[HSE12] rhombohedral W2Co3Cu (R-3m, rhombohedral): net moment = 1.16 μB per atom
[HSE06] Mn5Si2Al (I4/mmm) (remark: doubtful: it relaxed to a cell whose proportions differ from the given one's by over 8%): net moment = 2.43 μB per atom
[SOGGA11] hexagonal gadolinium oxide, +0.5% biaxial strain in the (10-10) plane: net moment = 2.80 μB per atom
[PBEsol] tetragonal BaLa2MnS5 (I4/mcm, tetragonal), spins alternating (101) planes: net moment = 0.00 μB per atom
[r2SCAN] cubic Tl2RhF6 (Fm-3m, cubic): net moment = 0.11 μB per atom
[WC] tetragonal U2BiN2 (I4/mmm, tetragonal), +2.4% biaxial strain in the (001) plane: net moment = 0.60 μB per atom
[HSE06] hexagonal manganese selenide (P63/mmc, hexagonal) (remark: not the ground state): net moment = 2.48 μB per atom
[PBEsol+SOC] cubic Ba2CoSeO6 (Fm-3m, cubic): net moment = 0.30 μB per atom
[PBEsol] cubic vanadium disulfide (Pa-3, cubic), spins tetrahedral: net moment = 0.00 μB per atom
[r2SCAN] orthorhombic Cu2Co3PtAl2 (Pmmm, orthorhombic), on the lattice of Ir2Co3PtAl2: net moment = 0.61 μB per atom
[r2SCAN] monoclinic MnFe2PtPd2 (P2/m, monoclinic) (remark: not the ground state): net moment = 1.87 μB per atom
[LDA] L10 iron palladium, spins up-up-down: net moment = 0.50 μB per atom [experiment: Fe0.5Pd0.5 (alloy, Fm-3m): saturation moment per atom 1.604 μB]
[LDA] trigonal Hf2SnV2S10 (P-3m1, trigonal): net moment = 0.14 μB per atom
[PBEsol] Co5GaC2 (Immm): net moment = 0.00 μB per atom
[r2SCAN] La2CoPt3Ge4 (P-4m2), spins alternating (110) planes: net moment = 0.00 μB per atom
[SOGGA] Co4AlB (I422), spins parallel: net moment = 0.62 μB per atom
[HSE06] corundum-type vanadium sesquioxide: net moment = 0.80 μB per atom
[HSE06] tetragonal CrRhPtPd (P4mm, tetragonal), +1.5% biaxial strain in the (100) plane: net moment = 0.00 μB per atom
[PBEsol] Ir5CoAl4 (P4/mmm), at 20 GPa: net moment = 0.27 μB per atom
[mBEEF] tetragonal MnFe3Te4 (P-42m, tetragonal): net moment = 0.01 μB per atom
[LDA] tetragonal TaCrIr6 (P4/mmm, tetragonal): net moment = 0.15 μB per atom
[PBEsol] tetragonal Pt4Ni4Ga (I4/mmm, tetragonal): net moment = 0.14 μB per atom
[OFR2] cubic ZrIrCo4 (F-43m, cubic), +1% uniaxial strain along [001]: net moment = 1.03 μB per atom
[mBEEF] CrPt (P4/mmm), -2% uniaxial strain along [001]: net moment = 0.00 μB per atom